Computed values

HSE06@PBE predicts that Ca4SeS3O12 (Pm) has a calculated band-gap energy of 5.50 eV.

HSE06@PBE gives a (11-20)-oriented surface of Cd2ZnSeTe2 (P3m1) (film thickness 4.4 Å) a calculated band-gap energy of 2.77 eV.

Experiment gives bulk Ag (Fm-3m) a band gap of 0 eV (a metal, no gap). WC predicts that a (0001)-oriented surface of hcp silver (film thickness 7.2 Å) has a calculated band-gap energy of 0.00 eV.

When WS2 (P63/mmc) is measured, the band gap is 1.4 eV (layered van der Waals crystal, 300 K, ionic liquid-gated ambipolar transistor transfer curves). HSE06@PBE gives 2H-WS2 (P63/mmc) a calculated band-gap energy of 1.47 eV.

DFT (PBE) predicts that a (110)-oriented surface of CrB4 (chromium tetraboride) (Immm) (film thickness 9.6 Å) (remark: doubtful) has a calculated band-gap energy of 0.00 eV.

DFT (PBEsol) predicts that a (11-20)-oriented surface of SnSeTe (P3m1) (film thickness 8.3 Å) has a calculated band-gap energy of 0.00 eV.

r2SCAN meta-GGA predicts that a (11-20)-oriented surface of SiSn (P3m1) (d_slab = 4.2 Å, hydrogen termination) has a calculated band-gap energy of 2.22 eV.

rSCAN gives RbKNiF6 (rubidium potassium nickel fluoride) (F-43m) a calculated band-gap energy of 2.12 eV.

Experiment gives bulk SiC (4H, P63mc) a band gap of 3.23 eV (300 K). BLYP gives a (10-10)-oriented surface of 4H-silicon carbide (P6_3mc) (d_slab = 10.7 Å, hydrogen termination) a calculated band-gap energy of 2.86 eV.

HSE06 hybrid DFT predicts that a sheet of WSTe (R3m) (layer count 1) has a calculated band-gap energy of 1.85 eV.

When GaAlO3 (alloy, R-3c) is measured, the band gap is 6.45 eV (film, XPS energy-loss onset). DFT (PBE) predicts that a (11-20)-oriented surface of GaAlO3 (gallium aluminum oxide) (R-3) (film thickness 9.9 Å) has a calculated band-gap energy of 2.18 eV.

When Cs2SnCl6 (Fm-3m) is measured, the optical gap is 4.39 eV (powder, UV-vis absorption edge). HSE06@PBE gives vacancy-ordered double perovskite cesium hexachlorostannate a calculated band-gap energy of 4.00 eV.

DFT (PBEsol) predicts that a (110)-oriented surface of TiVN2 (titanium vanadium nitride) (P4/mmm) (film thickness 6.2 Å) has a calculated band-gap energy of 0.00 eV.

DFT (PBE) gives a (11-20)-oriented surface of CaGa2P2 (calcium gallium phosphide) (P6_3/mmc) (film thickness 5.8 Å) a calculated band-gap energy of 0.00 eV.

DFT-LDA gives a (110) film of CeHfN2 (cerium hafnium nitride) (~7 Å slab cut parallel to {100} of the cubic parent structure, with Lu occupying the outermost Ce sites) a calculated band-gap energy of 0.00 eV.

HSE06@PBE gives a sheet of Ge5SiAsP5 (Cm) (2 layers) a calculated band-gap energy of 1.32 eV.

LAK predicts that GeSb2Te4 (R3m) has a calculated band-gap energy of 0.23 eV.

rVV10 predicts that CaPbTi2O6 (calcium lead titanium oxide) (P4/mmm) has a calculated band-gap energy of 1.88 eV.

DFT (PBEsol) gives a (110)-oriented surface of Ti-Ni-Cu compound TiNiCu (I4mm) (film thickness 11.1 Å) a calculated band-gap energy of 0.00 eV.

When bulk HfO2 (monoclinic, P21/c) is measured, the band gap is 5.8 eV. DFT (PBE) gives a (010)-oriented surface of m-hafnium oxide (film thickness 5.2 Å) a calculated band-gap energy of 2.09 eV.

DFT (PBE) gives a (100)-oriented surface of Hg4ZnTe5 (mercury zinc telluride) (I-4m2) (film thickness 7.0 Å) a calculated band-gap energy of 0.78 eV.

DFT (PBE) gives a (10-10)-oriented surface of 211 MAX phase Zr2CAl (film thickness 14.2 Å) a calculated band-gap energy of 0.00 eV.

As measured, bulk CuAlTe2 (chalcopyrite, I-42d) has a band gap of 2.06 eV (300 K). PBE+D4 predicts that a (110)-oriented surface of CuAlTe2 (copper aluminum ditelluride) (I-42d) (film thickness 8.5 Å) has a calculated band-gap energy of 0.86 eV.

PBE+D3(BJ) gives W2S3Se (Cm) a calculated band-gap energy of 0.88 eV.

DFT (PBE) gives a (100)-oriented surface of Si2CN4 (Aea2) (film thickness 13.8 Å) a calculated band-gap energy of 3.77 eV.

Experiment gives bulk GeO2 (rutile, P42/mnm) a band gap of 4.6 eV. DFT (PBE) predicts that a (100)-oriented surface of tetragonal germanium dioxide (film thickness 11.2 Å) has a calculated band-gap energy of 1.75 eV.

DFT (PBE) predicts that a (110)-oriented surface of Na-Cd-Pb compound Na2CdPb (F-43m) (film thickness 8.0 Å) has a calculated band-gap energy of 0.00 eV.

DFT (PBEsol) predicts that MgHg2S3 (magnesium mercury sulfide) (P3m1) has a calculated band-gap energy of 0.21 eV.

DFT (PBE) gives a (11-20)-oriented surface of Ru-Ni-Al compound RuNiAl6 (P-6m2) (film thickness 8.4 Å) a calculated band-gap energy of 0.00 eV.

PBE0@PBE gives Al3GaP4 (P-43m) a calculated band-gap energy of 2.93 eV.

HSEsol gives a sheet of As4Se3S3 a calculated band-gap energy of 2.84 eV.

DFT (PBEsol) gives a (11-20)-oriented surface of In3AsSb2 (P3m1) (film thickness 4.5 Å) a calculated band-gap energy of 1.17 eV.